Computed values

DFT (PBEsol) predicts that fluorite-type Ga2Pt ((110) in-plane biaxial strain of -2%) has a resistivity at 300 K of 11.4 μΩ cm. As measured, unstrained Ga2Pt (Fm-3m) has a resistivity of 19.05 μΩ cm (single crystal, 293 K, four-probe).
DFT (PBEsol) predicts that B2 AuMg (uniaxial [001] strain of -2.4%, laterally clamped) has a resistivity at 300 K of 5.1 μΩ cm.
DFT (PBEsol) predicts that Ti3Ru2 (I4/mmm) has a resistivity at 300 K of 11.0 μΩ cm.
DFT (PBEsol) gives Pd a resistivity at 300 K of 8.2 μΩ cm. Experiment gives it a resistivity of 11 μΩ cm (bulk value).
DFT (PBEsol) predicts that B19 IrW has a resistivity at 300 K of 10.4 μΩ cm.
DFT (PBEsol) gives PdAuInSb (P3m1) (same cell size and shape as InAuCuSb) a resistivity at 300 K of 15.5 μΩ cm.
DFT (PBEsol) gives B2 ZnY (Pm-3m) a resistivity at 300 K of 65.0 μΩ cm. As measured, it has a resistivity of 30 μΩ cm (β' (ordered beta-brass type), single crystal, 298 K, approximate value).
r2SCAN meta-GGA gives MoZr (Pm-3m) (same cell size and shape as TiMo) (remark: doubtful) a resistivity at 300 K of 18.9 μΩ cm.